Computed values

scheelite-type calcium molybdate (spin-restricted) was studied in r²SCAN, where its volume equals 12.9 Å3/atom. In experiments on CaMoO4 (I41/a), the volume is 12.99 Å³/atom (298 K, diffraction).

Within r²SCAN, Al3NiZr2 in R-3m, rhombohedral is found to have a volume of 16.6 Å3/atom.

Within r²SCAN, Nb3P2 in Pnma, orthorhombic is found to have an E_form of -0.98 eV/atom.

Ge3Te4 in R-3m, rhombohedral was studied in r²SCAN, where its B0 equals 29 GPa.

As2CuS6V in P1, triclinic was studied in r2SCAN+rVV10, where its E_form equals -0.34 eV/atom.

Within the RPA on a reaction (on r2SCAN's orbitals), LiSSb in P4/nmm, tetragonal is found to have an energy released by reactive uptake of O2 in the random-phase approximation of 5.69 eV per molecule.

AlO6Sc3 in R-3, rhombohedral was studied in GGA-PBEsol, where its E_form equals -3.51 eV/atom.

Ruddlesden-Popper barium orthostannate in I4/mmm, tetragonal was studied in AFQMC on cohesion (against r2SCAN+rVV10), where its AFQMC correction to the cohesive energy equals -0.23 eV/atom.

Within r²SCAN, Li2Ni3Zn4 in P-3m1, trigonal is found to have a B0 of 113 GPa.

the B4Fe2Mn (110) surface in Immm, orthorhombic was studied in r2SCAN+rVV10, where its surface energy per unit area equals 2.39 J/m².

Within HSE06, B2BeNa2O5 in C2/c, monoclinic is found to have a calculated bandgap energy of 6.76 eV.

palladium phosphide sulfide in Pbcn, orthorhombic was studied in r2SCAN+rVV10, where its B0 equals 71 GPa.

Within r2SCAN+U, Ni2O4Zr in Fd-3m, cubic is found to have a B0 of 180 GPa.

Within HSE06, Al4BaS7 in Pmn21, orthorhombic is found to have a calculated bandgap energy of 4.20 eV.

Ga4HoTi2 in I4/mmm, tetragonal was studied in r²SCAN, where its crystal density equals 7.30 g cm⁻³, its energy relative to the most stable decomposition products equals 13 meV atom⁻¹ and its total density of states (TDOS) at EF equals 0.51 per eV per atom.

GeMnZn in P4/nmm, tetragonal was studied in r²SCAN, where its modulus of rigidity (G) equals 43 GPa and its E equals 106 GPa.